Calculated properties

MACE-MPA-0 (machine-learned potential) gives the magnesium zinc oxide MgZn2O3 (space group P3m1) a shear modulus (Hill average) of 44.32 GPa, a Young's modulus (Hill average) of 118.9 GPa, an elastic constant C11 of 203.6 GPa, an elastic constant C12 of 95.47 GPa, an elastic constant C13 of 78.76 GPa and an elastic constant C33 of 214.4 GPa.
DFT-PBEsol gives hexagonal tantalum disilicide a density of 9.178 g/cm³, a mean distance to the nearest neighbour of 2.565 Å, a lattice constant a of 4.763 Å, a lattice constant c of 6.550 Å and a mean distance from the Si site to its 10 nearest neighbours of 2.680 Å. In the lab, it shows a density of 9.14 g/cm³ (given as specific gravity) and a = 4.773, c = 6.552 Å (CrSi2 type).
DFT-r2SCAN predicts that ordered Ge0.125Si0.875 (space group Pmm2) (remark: without LO-TO splitting) has a top optical phonon of 510 cm⁻¹.
DFT-PBE gives L12-ordered FeAu3 (remark: not the ground state; without LO-TO splitting) a top optical phonon of 152 cm⁻¹.
r²SCAN+D3(BJ) predicts that W2Mo2S5Se3 (space group P3m1) (+2.4% biaxial strain in the (0001) plane) has a lattice constant a of 3.292 Å, a lattice constant c of 25.03 Å, a density of 6.762 g/cm³, a mean distance to the nearest neighbour of 2.453 Å, a shortest distance from S to its first shell of neighbours of 2.422 Å and a longest distance from S to its first shell of neighbours of 2.434 Å.
AM05 gives RhCoCuNi (space group Pmm2) (Pmm2 order with 50% unlike pairs) a net moment of 0.8 μB per atom.
DFT-PBE gives rock-salt hafnium nitride (space group Fm-3m) a density of states within about 0.2 eV of the Fermi level of 0.312 states/eV per atom, a mean Fermi velocity of 10.64 10⁵ m/s, a shear modulus (Hill average) of 156.8 GPa, a Young's modulus (Hill average) of 394.6 GPa, an elastic constant C11 of 594.1 GPa and an elastic constant C12 of 110.6 GPa. As measured, it has a shear modulus of 202 GPa (cubic), a Young's modulus of 530 GPa (fcc), a C11 of 679 GPa (295 K, neutron scattering) and a C12 of 119 GPa (295 K, neutron scattering).
DFT-r2SCAN gives the titanium bismuth iron oxide TiBiFe2O6 (space group R3) ([11-20]–[0001] shear strain: +3.38%) (remark: not the ground state) a net moment of 0.9 μB per atom.
DFT-PBE gives Nb2WCN2 (space group Ima2) a density of 10.46 g/cm³, a mean distance to the nearest neighbour of 2.210 Å, a lattice constant a of 5.739 Å, a lattice constant b of 8.857 Å and a lattice constant c of 5.116 Å.
DFT (LDA) gives CsCdI2Br (space group Pmmm) (-1.2% strain applied along the [010] axis) an energy relative to the unstrained cell of 0.855 meV/atom and a uniaxial stress, positive in tension of -0.641 GPa.
SevenNet-l3i5 (machine-learned potential) gives beta-silicon nitride (15 GPa) a lowest optical phonon at the zone centre (negative if imaginary) of 148.9 cm⁻¹.
DFT-PBE predicts that the barium tin titanium oxide Ba2SnTiO6 (space group P4/mmm) (ε_biax = +3% in the (001) plane) has a strain normal to the (001) plane of -1.901 %.
GW (G₀W₀@PBE) predicts that sodium chloride (3 GPa) has a calculated smallest direct gap of 8.475 eV. When NaCl (NaCl structure, Fm-3m) at ambient pressure is measured, the band gap is 8.6 eV.
DFT-PBEsol gives ordered Hg0.5Zn0.5S0.5Se0.5 (space group R3m) an elastic constant C33 of 107.9 GPa, an elastic constant C44 of 18.74 GPa, a Poisson's ratio (Hill average) of 0.348, a longitudinal speed of sound in a polycrystal of 3.708 km/s, a transverse speed of sound in a polycrystal of 1.791 km/s and an elastic Debye temperature of 208.5 K.
SCAN predicts that an isolated sheet of TiSn2S3Se3 (uniaxial Δa/a0 = -1%, with a the shortest lattice vector) (remark: doubtful) has an ionization potential of 6.3 eV.
DFT-PBEsol gives the lead aluminum zirconium oxide PbAl2ZrO6 (space group P4/mmm) (in the unit cell of BaAl2ZrO6) (remark: doubtful) a hole mass (harmonic mean over directions) of 1.972 m_e.
r²SCAN+D3(BJ)-ATM predicts that AgCd2CCl (space group Pmm2) (chemically ordered, Pmm2) has an energy relative to the P4mm order of 1.130 meV/atom.
optB88-vdW predicts that zinc silicon nitride (space group P3m1) has an energy of formation of -0.6 eV per atom.
DFT-r2SCAN predicts that the iron silver fluoride Fe2AgF6 (space group P42nm) has a net moment of 0.1 μB per atom.
BLYP gives the iridium cobalt nickel silicide IrCoNi2Si4 (space group Pm) (remark: doubtful: it includes the strain energy of another functional's geometry) an energy of formation of -0.3 eV per atom.
DFT-PBEsol predicts that SnGe (space group P63/mmc) has a density of states within about 0.2 eV of the Fermi level of 0.510 states/eV per atom, a mean Fermi velocity of 9.848 10⁵ m/s, a shear modulus (Hill average) of 13.31 GPa, a Young's modulus (Hill average) of 36.86 GPa, an energy relative to the wurtzite structure of 100.9 meV/atom and a Poisson's ratio (Hill average) of 0.384.
DFT-r2SCAN gives BaTe2 (space group I4/mcm) (+2% biaxial strain in the (001) plane, other dimensions held) a calculated smallest direct gap of 1.520 eV.
DFT (LDA) predicts that ordered CaHf0.5Zr0.5O3 (space group P4/mmm) has a mean electron mass of 0.49 electron masses.
vdW-DF-cx predicts that SnGe6Pb (space group P3m1) has a calculated band gap of 0.0 eV.
DFT-PBEsol gives the Ti-Co-Ag-Al compound TiCoAgAl (space group P4mm) ((001) biaxial strain, ε∥ = -3.6%, ε⊥ = 0) (remark: without LO-TO splitting) a top optical phonon of 354 cm⁻¹.
PBE0@PBE gives ordered Ge0.5Si0.5O2 (space group Cmmm) (ε_biax = +1% in the (001) plane) a calculated smallest direct gap of 5.667 eV.
DFT-PBEsol predicts that anatase-type tin dioxide (ε_biax = -3% in the (100) plane) (remark: without LO-TO splitting) has a top optical phonon of 822 cm⁻¹. Experimentally, unstrained SnO2 (rutile (cassiterite), P42/mnm) has a highest zone-centre phonon of 773 cm⁻¹ (Raman).
DFT-PBEsol predicts that YScGa2O6 (space group R3) has an energy of formation of -2.7 eV per atom.
SevenNet-l3i5 (machine-learned potential) predicts that ordered Ga0.5Al1.5S3 (space group R-3) has an elastic constant C44 of 21.38 GPa, a Poisson's ratio (Hill average) of 0.291, a longitudinal speed of sound in a polycrystal of 6.129 km/s, a transverse speed of sound in a polycrystal of 3.329 km/s and an elastic Debye temperature of 418.3 K.
DFT-PBEsol predicts that VPd3 (space group I4/mmm) has a net moment of 0.2 μB per atom.
DFT-r2SCAN gives the barium zirconium titanium oxide Ba3ZrTi2O9 (space group P4mm) (+1% strain applied along the [001] axis) a volume of 14 Å³ per atom.
DFT-PBEsol predicts that aluminum (space group I41/amd) has a volume of 19 Å³ per atom. Experimentally, Al (Fm-3m) has a volume of 16.60 Å³/atom (diffraction).